SevenNet-0 (machine-learned potential) predicts that In₂GaP₃ (indium gallium phosphide) (Cc) has a polycrystalline shear modulus in the Voigt-Reuss-Hill approximation of 28.31 GPa, a Young's modulus E in the Hill approximation of 73.68 GPa, a ν_VRH of 0.301, a calculated Vickers hardness (empirical relation) of 4.275 GPa, a longitudinal sound speed in the polycrystalline material of 4.725 km/s and a polycrystalline transverse sound velocity of 2.520 km/s.
LDA predicts that hexagonal diamond Si (P63/mmc) has a V/N of 20 Å3/atom. Measurements on Si (Fd-3m) find a volume of 20.02 Å³/atom (300 K, diffraction).
GGA-PBE predicts that ordered Cd₀.₅Zn₀.₅Te (R3m) (+2% biaxial strain in the (0001) plane) has a me* of 0.06 m₀.
GGA-PBE gives ordered VTa₀.₅Nb₀.₅O₄ (C222) (-3% biaxial strain in the (001) plane) a magnetic moment per atom of 0.3 μB per atom.